First-principles data

Crystal & Symmetry & Case & experiment & Functional & Remark & Result \\
\hline
cubic Mn6PtPd & Fm-3m, #225 & - & - & PET-OMat-S (machine-learned potential) & - & frequency of the lowest Γ-point optical mode (negative values denote imaginary frequencies) -55.32 cm^-1 \\
tetragonal Mn2Cu3 & I4/mmm, #139 & - & - & DFT-PBEsol & not the ground state & formation energy 0.21 eV/atom \\
tetragonal pentaniobium trisilicide (Nb5Si3) & I4/mcm, #140 & -3.6% biaxial strain in the (110) plane & unstrained Nb5Si3 (I4/mcm): volume 16.03 Å³/atom (diffraction) & MACE-MPA-0 (machine-learned potential) & - & cell volume per atom 15.4 Å^3/atom \\
Al5N3As2 & R3m & - & - & PET-OMat-S (machine-learned potential) & - & frequency of the lowest Γ-point optical mode (negative values denote imaginary frequencies) 22.73 cm^-1 \\
monoclinic Cu2CdSiS2Te2 & C2, #5 & - & - & DFT (r2SCAN) & - & cell volume per atom 23.2 Å^3/atom \\
trigonal SnSeO & P31, #144 & +1% biaxial strain in the (0001) plane & - & mBJ & - & me* 0.41 m_e \\
rhombohedral AgF2H & R-3m, #166 & +1% biaxial strain in the (0001) plane & - & DFT-PBEsol & - & cell volume per atom 13.9 Å^3/atom \\
Co2Cu5Ni5 & C2/m & +1.5% biaxial strain in the (001) plane, other dimensions held & - & DFT (r2SCAN) & - & theoretical bandgap energy 0.00 eV \\
tetragonal Ta5WRu4 & P4/mmm, #123 & - & - & PET-OMat-S (machine-learned potential) & - & frequency of the lowest Γ-point optical mode (negative values denote imaginary frequencies) 45.63 cm^-1 \\
hexagonal RbScS2 & P63/mmc, #194 & - & - & DFT (LDA) & - & directionally averaged hole effective mass (harmonic mean) 0.542 m_e \\
orthorhombic InGa4P2As3 & Imm2, #44 & -1% uniaxial strain along [010] & - & DFT (r2SCAN) & - & theoretical Eg^dir 1.008 eV \\
orthorhombic manganese monoselenide (MnSe) & Cmcm, #63 & on the lattice of TiSe & - & hybrid DFT (HSE06) & - & maximum site-projected spin moment 4.495 μ_B \\
monoclinic C5H5BO4 & P21/c, #14 & -1.2% biaxial strain in the (001) plane & unstrained C5H5BO4 (P21/c): volume 10.04 Å³/atom (100 K, diffraction) & r2SCAN+D3(BJ) & - & cell volume per atom 9.3 Å^3/atom \\
monoclinic C8H18N2Te4 & C2/m, #12 & - & - & r2SCAN+D3(BJ)-ATM & - & directionally averaged hole effective mass (harmonic mean) 0.866 m_e \\
trigonal B3NP2 & P3m1, #156 & - & - & DFT-PBEsol & - & S-wave velocity of the polycrystalline material 7.056 km s⁻¹; θD^el 1086 K \\
trigonal tin monocarbide (SnC) & P3m1, #156 & - & - & WC & doubtful: it includes the strain energy of another functional's geometry & formation energy 1.19 eV/atom \\
monoclinic La4WAs2Te & P2/m, #10 & - & - & HSE12 & doubtful: the run may have ended in a false, metastable or unconverged electronic or spin state & frequency of the lowest Γ-point optical mode (negative values denote imaginary frequencies) -197.8 cm^-1 \\
rhombohedral Sr3CoPtO6 & R-3c, #167 & - & - & hybrid DFT (HSE06) & - & total magnetic moment per atom 0.27 μB per atom \\
tetragonal Ru3CoNiGa5 & P4mm, #99 & at 8 GPa & - & DFT-PBEsol & - & cell volume per atom 12.3 Å^3/atom \\
Cr3S4 & R-3 & - & - & DFT (r2SCAN) & doubtful: the average over energy may be far from the value at the Fermi level itself, and can even change the other way & near-Fermi-level density of states (DOS, window half-width ≈ 0.4 eV) 0.641 states/eV per atom \\
IrTeBr & P3m1 & - & - & r2SCAN+rVV10 & - & bulk modulus B0 35 GPa \\
orthorhombic Cu3AgTiTe4 & I222, #23 & - & - & TASK & - & theoretical Eg^dir 1.479 eV \\
tetragonal AgCu2BiF8 & I-4, #82 & -2.4% uniaxial strain along [110] & - & DFT-PBEsol & - & cell volume per atom 13.2 Å^3/atom \\
rhombohedral NbSn2S3Se3 & R3, #146 & at 6 GPa & - & r2SCAN+rVV10 & - & cell volume per atom 21.5 Å^3/atom \\
Ti3Ni4 & I4/mmm & - & Ti3Ni4 (R-3): volume 13.03 Å³/atom (293 K, diffraction) & DFT (r2SCAN) & - & cell volume per atom 12.9 Å^3/atom \\
Cu2ZnGeTe4 & Fmm2 & - & Cu2ZnGeTe4 (stannite, I-42m): density 6.067 g/cm³ (300 K, X-ray) & DFT (r2SCAN) & - & unit cell dimension a 8.523 Å; b 8.525 Å; cell length c 11.98 Å; density 5.916 g/cc; average distance from each atom to its closest neighbor 2.580 Å \\
monoclinic W3Ta2MoAl2 & Pm, #6 & - & - & rSCAN & doubtful: it includes the strain energy of another functional's geometry & formation energy -0.18 eV/atom \\
monoclinic CuBi2F8 & C2/m, #12 & - & - & DFT (r2SCAN) & - & maximum site-projected spin moment 0.788 μ_B \\
tetragonal ZrTi2Pd5 & I4/mmm, #139 & - & - & hybrid DFT (HSE06) & - & near-Fermi-level density of states (DOS, window half-width ≈ 0.4 eV) 0.457 states/eV per atom \\
monoclinic Ga2B3N5 & Cm, #8 & - & - & DFT-PBEsol & - & theoretical Eg^dir 3.613 eV \\
rhombohedral ZrVFe3Co & R3m, #160 & on the lattice of ZrNbFe3Co & - & MS-PBEl & - & total magnetic moment per atom 0.46 μB per atom \\
tetragonal MoNi9As2 & P4/mmm, #123 & +3.6% biaxial strain in the (110) plane, other dimensions held & - & DFT (r2SCAN) & - & near-Fermi-level density of states (DOS, window half-width ≈ 0.4 eV) 1.047 states/eV per atom; energy difference ΔE with respect to the unstrained lattice 36.59 meV per atom; ⟨σ∥⟩ (tension positive) 13.25 GPa \\